Ca3Ga2Ge4 (C2/m, monoclinic) by PBEsol => calculated energy gap 0.00 eV
LaAuSn (11-20) surface (P6_3mc, hexagonal), 9.5 Å thick film by PBEsol => calculated energy gap 0.00 eV
PoBiBr (P3m1, trigonal) by MS2 => calculated energy gap 0.75 eV
Ti6Co2NiPd3 (Cmmm, orthorhombic) by HSE06 => calculated energy gap 0.00 eV
PtAu (100) surface (Cmmm, orthorhombic), 5.6 Å thick film by WC => calculated energy gap 0.00 eV; vs measured: bulk Au0.5Pt0.5 (alloy): band gap = 0 eV (metallic, no gap)
RhPt5Pd4 (110) surface (P4/mmm, tetragonal), 7.8 Å thick film by HSE06 => calculated energy gap 0.00 eV
Sc2Zr3Ni2 (001) surface (C2/m, monoclinic), 15.0 Å thick film by PBEsol => calculated energy gap 0.00 eV
ruthenium monohydride (RuH) (Fm-3m, cubic), (110) surface plane, 9.8 Å thick film by HSE06 => calculated energy gap 0.00 eV
Ta2V2CN3 (11-20) surface (P3m1, trigonal), 7.8 Å thick film by HSE12 => calculated energy gap 0.00 eV
Ir3Rh2 (110) surface (I4/mmm, tetragonal), 3.8 Å thick film by r2SCAN => calculated energy gap 0.00 eV
Sc3Ru3Ge2Si (10-10) surface (P-62m, hexagonal), 6.0 Å thick film by HSE06 => calculated energy gap 0.00 eV
Ti4W (001) surface (P2_1/m, monoclinic), 6.9 Å thick film by HSE06 => calculated energy gap 0.00 eV
Ti2TaW2Mo4 (100) surface (C2/m, monoclinic), 12.7 Å thick film by HSE12s => calculated energy gap 0.00 eV
CdSn2S3 (Imm2, orthorhombic), two-dimensional (2D) nanosheet, N = 2 layers by N12-SX => calculated energy gap 1.18 eV
BaPt2In (10-10) surface (P6_3/mmc, hexagonal), 4.0 Å thick film by r2SCAN => calculated energy gap 0.00 eV
Ti2NbCN2 (I4/mmm), (001) surface, 12.8 Å film by HSE06 => calculated energy gap 0.00 eV
Ca2MgAg3 (P-3m1), (10-10) surface, 4.3 Å film by HSEsol => calculated energy gap 0.00 eV
HfV2Ga4 (101) surface (I4/mmm, tetragonal), 12.0 Å thick film by HSEsol => calculated energy gap 0.00 eV; vs measured: bulk HfV2Ga4 (I4/mmm): band gap = 0 eV (a metal, no gap)
FeRuAl6 (Pmn2_1, orthorhombic) by r2SCAN (remark: doubtful: the gap is so narrow that the bands may be crossed or inverted) => calculated energy gap 0.11 eV
CaAu2In2, (100) film, about 9 Å thick (on the ordered crystal's own axes) by PBEsol => calculated energy gap 0.00 eV
Mn6InGa3Al2 (Cm, monoclinic) by PBEsol => calculated energy gap 0.00 eV
In2GaP2Sb (010) surface (Cm, monoclinic), 4.2 Å thick film by optB88-vdW => calculated energy gap 1.54 eV
Y4Ni8AlGaGe6 (I-42m) by HSE06 => calculated energy gap 0.00 eV
CsKNaUCl6 (F-43m, cubic) by HISS => calculated energy gap 3.30 eV